DFT results

crystal & space group & case & method & remark & result & measured \\
\hline
Cd$_3$HgZn$_2$S$_6$ & Cm & +1.2% axial strain in the [100] direction & PBE & - & calculated smallest direct gap 0.849 eV & - \\
Zn2SeTe & P3m1 & +1.5% biaxial strain in the (11-20) plane, other dimensions held & LDA & - & energy difference ΔE with respect to the unstrained lattice 4.865 meV per atom; average in-plane normal stress (+ tensile, − compressive) 2.044 GPa & - \\
Sn2ZrTiO6 & P4/mmm & - & r²SCAN & doubtful: it includes the strain energy of another functional's geometry & formation energy per atom -2.4 eV/atom & - \\
BiSbS$_3$ & Pnma & - & PBEsol & - & calculated electronic band gap 1.0 eV & - \\
Mg2Zn3O5 & Cm & - & HSE06@PBE & - & calculated smallest direct gap 3.478 eV & Zn0.6Mg0.4O (alloy, wurtzite, P63mc): optical gap 4.35 eV (film, 298 K, direct-gap plot, excitonic edge, barrier layer, optical transmittance) \\
SnSSe & - & sheet & HSEsol & - & calculated electronic band gap 0.7 eV & - \\
Al3PAsSb & Imm2 & - & PBEsol & - & min. optical phonon freq. at Γ (imag. as negative) 68.60 cm-1 & - \\
HfOs$_2$ Laves phase & - & +1.5% axial strain in the [11$\bar{2}$0] direction & PBE & - & average DOS within approximately ±0.4 eV of the Fermi level 0.909 states/eV per atom; energy difference ΔE with respect to the unstrained lattice 3.485 meV per atom; σ$_{uniaxial}$ (tensile > 0) 4.222 GPa & - \\
TaNbS2Se2 & P-6m2 & - & LDA & - & average DOS within approximately ±0.2 eV of the Fermi level 0.868 states/eV per atom & - \\
SrMg$_2$N$_2$ & P4mm & - & PBEsol & - & static k value 23 & - \\
Ba$_3$ZrHf$_2$O$_9$ & P4/mmm & - & PBE & - & average volume per atom 15 Å^3/atom & - \\
CuPt-ordered InGaAs$_2$ & - & ε$_{biax}$ = +1% in the (0001) plane & r²SCAN & - & average volume per atom 26 Å^3/atom & - \\
SnGe$_3$C$_4$ & R$\bar{3}$m & - & PW91 & doubtful: it includes the strain energy of another functional's geometry & formation energy per atom 0.7 eV/atom & - \\
Cs$_2$NaYCl$_6$ & P4/mmm & P4/mmm atomic arrangement with 67% mixed pairs & LDA & - & calculated electronic band gap 3.6 eV & - \\
hexagonal La$_2$O$_3$ & P$\bar{3}$m1 & ε$_{biax}$ = +1.6% in the (0001) plane & PET-OMAD-S (machine-learned potential) & doubtful: it relaxed to a cell whose proportions differ from the given one's by over 8% & energy difference ΔE with respect to the unstrained lattice 8.043 meV per atom; average in-plane normal stress (+ tensile, − compressive) 4.432 GPa & - \\
Ta$_3$W$_4$Ag & Pm & +0.5% axial strain in the [010] direction & EAM (force field) & - & energy difference ΔE with respect to the unstrained lattice 0.379 meV per atom; σ$_{uniaxial}$ (tensile > 0) 1.409 GPa & - \\
ZrC & P$\bar{6}$m2 & - & PET-MAD-S 1.6 (machine-learned potential) & - & formation energy per atom -0.3 eV/atom & ZrC (Fm-3m): formation enthalpy -48.5 kcal/mol (298 K) \\
Al6As5Sb & Cm & - & PBEsol & - & formation energy per atom -0.4 eV/atom & - \\
Bi$_3$SbTe$_6$ & - & freestanding sheet & PBEsol & - & m$_e$* 0.09 mₑ & - \\
GaAlSb$_2$ & R3m & under biaxial strain of +2.4% in the (0001) plane, other dimensions fixed & PET-OMAD-S (machine-learned potential) & without LO-TO splitting & maximum zone-center phonon frequency (no LO-TO splitting) 306 cm-1 & - \\
Hf$_2$VSnSe$_8$ & P$\bar{3}$m1 & - & vdW-DF-cx & doubtful: it includes the strain energy of another functional's geometry & formation energy per atom -0.9 eV/atom & - \\
GeHf2O6 & C2 & - & AM05 & - & hole effective mass (harmonic mean over directions) 4.232 mₑ & - \\
WNi & P4/mmm & under biaxial strain of +1.6% in the (001) plane, other dimensions fixed & LDA+SOC & - & average DOS within approximately ±0.2 eV of the Fermi level 0.921 states/eV per atom; mean Fermi velocity ⟨v$_F$⟩ 3.893 10⁵ m/s & - \\
rock-salt InSb & Fm-3m & +1% uniaxial strain along [111], other dimensions held & PBEsol & without LO-TO splitting & maximum zone-center phonon frequency (no LO-TO splitting) 109 cm-1 & unstrained InSb (zincblende, F-43m): highest zone-centre phonon 179.6 cm⁻¹ (300 K, polarized micro-Raman) \\